Computed values

Q: What does DFT-HSE06 give for HgZn2SSe2 (I-4m2)?
A: The lattice constant a is 4.057 Å, the lattice constant c is 17.46 Å, the density is 6.025 g/cm³, the mean distance to the nearest neighbour is 2.459 Å and the shortest distance between two atoms is 2.393 Å.

Q: What does DFT-r2SCAN give for As1 Ca1 Cd1 N1 Zn1 (P2$_{1}$/m)?
A: The lattice constant a is 6.626 Å, the lattice constant b is 3.813 Å, the β of the conventional cell is 105.6 °, the mean distance from Ca to its 2 nearest neighbours is 2.428 Å and the mean distance from Cd to its 2 nearest neighbours is 2.421 Å.

Q: What does DFT-r2SCAN give for As substituting for Si (site 1 of 2) in CaLaAg4Si4 (P4/mmm) (1 in 16)?
A: The lattice constant a is 4.282 Å, the lattice constant c is 10.65 Å, the mean distance from the doped site to its 5 nearest neighbours is 2.723 Å and the change in volume per atom is 0.578 %.

Q: What does DFT-r2SCAN give for Ge1 Si13 (Imm2)?
A: The lattice constant a is 3.863 Å, the lattice constant b is 27.01 Å and the lattice constant c is 5.454 Å.

Q: What does DFT-r2SCAN give for Al2 La1 Y1 (I4/mmm)?
A: The lattice constant a is 5.236 Å, the lattice constant c is 7.415 Å, the density is 4.603 g/cm³, the mean distance to the nearest neighbour is 3.208 Å and the mean distance from Al to its 8 nearest neighbours is 3.208 Å.

Task: estimate the DFT-r2SCAN result for W incorporated on the Nb sublattice (site 2 of 2) in N3 Nb2 Ta1 (Imm2) (site fraction 1/8).
Answer: lattice constant a 2.940 Å, lattice constant b 17.24 Å, lattice constant c 5.094 Å, mean distance from the doped site to its 6 nearest neighbours 2.198 Å and change in volume per atom -0.678 %

Task: estimate the DFT-r2SCAN result for N incorporated on the C sublattice (site 5 of 6) in C6 Mo3 Si2 Ti1 (P3m1) (site fraction 1/24).
Answer: lattice constant a 3.153 Å, lattice constant c 16.66 Å, mean distance from the doped site to its 4 nearest neighbours 1.994 Å and change in volume per atom -0.265 %

Q: What does DFT-r2SCAN give for La1 N2 O1 Ta1 (Pmc2$_{1}$)?
A: The lattice constant a is 4.084 Å, the lattice constant b is 5.685 Å and the lattice constant c is 5.744 Å.

Task: estimate the DFT-r2SCAN result for InAl5N5P (Cm).
Answer: lattice constant a 12.10 Å, lattice constant b 3.271 Å and lattice constant c 7.894 Å

Task: estimate the r2SCAN+D3(BJ) result for S2 Ta1 Te2 Zr1 (P3m1).
Answer: lattice constant a 3.662 Å and lattice constant c 12.77 Å

In experiments on PuH2 (Fm-3m), a = 5.359 Å.
Q: What does DFT-PBEsol give for plutonium dihydride (PuH$_{2}$) (Fm-3m) (remark: not the ground state)?
A: The lattice constant a is 5.246 Å.

Task: estimate the DFT-r2SCAN result for Fe substituting for V in CaMn3V4O12 (Im-3) (1 in 8).
Answer: lattice constant a 7.381 Å, mean distance from the doped site to its 6 nearest neighbours 1.989 Å and change in volume per atom 0.308 %

Q: What does DFT-r2SCAN give for Mn incorporated on the Fe sublattice in Br1 Cl3 Cu1 Fe1 (P1) (site fraction 1/4)?
A: The lattice constant a is 5.580 Å, the lattice constant b is 5.627 Å, the lattice constant c is 6.407 Å, the mean distance from the doped site to its 4 nearest neighbours is 2.342 Å and the change in volume per atom is 1.328 %.

When Pd2Al3 (P-3m1) is measured, a = 4.216, c = 5.166 Å (hexagonal, X-ray diffraction).
Q: What does DFT-r2SCAN give for δ-Pd$_{2}$Al$_{3}$ (remark: doubtful: the k-mesh, or the interpolation on it, may be too coarse)?
A: The lattice constant a is 4.204 Å and the lattice constant c is 5.190 Å.

Experiment gives SrTa2O6 (Pnma) a = 11.013, b = 7.632, c = 5.621 Å (diffraction, on the paper's own axes).
Q: What does DFT-HSE06 give for SrTa2O6 (Pnma)?
A: The lattice constant a is 11.05 Å, the lattice constant b is 7.634 Å and the lattice constant c is 5.627 Å.

In the lab, Co (α, hexagonal, P63/mmc) shows a density of 8.85 g/cm³ (293 K).
Task: estimate the DFT-PBEsol result for cobalt (Co) (P6/mmm).
Answer: lattice constant a 3.903 Å, lattice constant c 2.401 Å, density 9.270 g/cm³, mean distance to the nearest neighbour 2.303 Å and shortest distance between two atoms 2.253 Å

Q: What does DFT-PBEsol give for In substituting for Ca in Ca6MoO8 (I4/mmm) (1 in 12)?
A: The lattice constant a is 6.647 Å, the lattice constant c is 9.412 Å, the mean distance from the doped site to its 6 nearest neighbours is 2.343 Å and the change in volume per atom is 0.151 %.

Task: estimate the DFT-r2SCAN result for Li incorporated on the Cd sublattice in Ba1 Cd4 Pt2 (P4$_{2}$/mnm) (site fraction 1/16).
Answer: lattice constant a 8.439 Å, lattice constant c 4.431 Å, mean distance from the doped site to its 9 nearest neighbours 2.948 Å and change in volume per atom -0.733 %

Q: What does DFT-r2SCAN give for Al7 As6 P1 (Cm)?
A: The lattice constant a is 13.25 Å, the lattice constant b is 3.994 Å and the lattice constant c is 11.98 Å.

Q: What does DFT-r2SCAN give for As incorporated on the C sublattice (site 1 of 6) in C6 Nb2 Si3 W1 (P3m1) (site fraction 1/24)?
A: The lattice constant a is 3.223 Å, the lattice constant c is 16.46 Å, the mean distance from the doped site to its 4 nearest neighbours is 2.230 Å and the change in volume per atom is 2.837 %.

Q: What does DFT-PBEsol give for K incorporated on the Cs sublattice in Cs1 Hg1 Nd1 Se3 (Cmcm) (site fraction 1/6)?
A: The lattice constant a is 4.319 Å, the lattice constant b is 15.65 Å, the lattice constant c is 11.12 Å, the mean distance from the doped site to its 10 nearest neighbours is 3.736 Å and the change in volume per atom is -0.954 %.

Task: estimate the DFT-r2SCAN result for InAl5As6 (C2).
Answer: lattice constant a 12.84 Å, lattice constant b 5.744 Å, lattice constant c 8.129 Å, density 4.083 g/cm³, mean distance to the nearest neighbour 2.469 Å and β of the conventional cell 108.4 °

Experiment gives Sr3Ti2O7 (I4/mmm) a = 3.9 Å (Ruddlesden-Popper n=2).
Q: What does DFT-HSE06 give for n = 2 Ruddlesden–Popper Sr$_{3}$Ti$_{2}$O$_{7}$?
A: The lattice constant a is 3.893 Å and the lattice constant c is 20.28 Å.

Task: estimate the DFT-r2SCAN result for Os1 Ta3 (P4/mmm).
Answer: lattice constant a 3.208 Å, lattice constant c 6.586 Å, density 17.96 g/cm³, mean distance to the nearest neighbour 2.790 Å and mean distance from Os to its 8 nearest neighbours 2.777 Å